r²SCAN run on MgGa₅O₈ (F4̄3m) finished: mean Bader charge (Mg) = 1.75 e, mean Bader charge (Ga) = 1.87 e, mean Bader charge (O) = -1.39 e
r²SCAN+rVV10 run on C₁₂H₁₁Cl₂N₃Zn (P1̄) finished: electron mass (at 3° from [110]) = 3.2 m_e, electron mass (at 15° from [1−10]) = 4.1 m_e, electron mass (normal to the ab plane) = 46 m_e
r²SCAN run on RbGd(NH₂)₄ (C2/c) finished: energy of formation = -0.6 eV per atom
r²SCAN run on Y₂PdGa₆ (Fm3̄m) finished: permittivity at 633 nm (ε1) = 5.1, permittivity at 633 nm (ε2) = 32
r²SCAN run on LaCeSi (I4/mmm) finished: permittivity at 633 nm (ε1) = 0.04, permittivity at 633 nm (ε2) = 19
r²SCAN run on SrYMg6 (Amm2) finished: volume = 27 Å³ per atom
r²SCAN run on CuAu (I4₁/amd) finished: volume = 15 Å³ per atom [lab value: CuAu (P4/mmm): volume 14.39 Å³/atom (diffraction)]
r²SCAN run on CaSc₄Se₅ (C2/m) finished: states at the Fermi level = 0.48 per eV per atom
r²SCAN+U+rVV10 shifted to the HSE06 gap run on CuMnCl₆ (C2/m) finished: refractive index at long wavelengths = 2.19, electronic permittivity = 4.81, refractive index at 589 nm = 2.53, birefringence at long wavelengths = 0.246, birefringence at 589 nm = 0.489, onset of direct absorption at 1 per μm = 1.81 eV
r²SCAN run on La₄In₂O (I4/mmm) finished: energy of formation = -1.2 eV per atom
r²SCAN+rVV10 shifted to the HSE06 gap run on Ba2ZnCl6 (P21/c) finished: refractive index at long wavelengths = 1.78, electronic permittivity = 3.18, refractive index at 589 nm = 1.81, birefringence at long wavelengths = 0.018, birefringence at 589 nm = 0.019, Abbe number = 45
r²SCAN+rVV10 shifted to the HSE06 gap run on CsLiPaCl₆ (P3̄1c) finished: refractive index at long wavelengths = 1.60, electronic permittivity = 2.56, refractive index at 589 nm = 1.62, birefringence at long wavelengths = 0.004, birefringence at 589 nm = 0.005, Abbe number = 47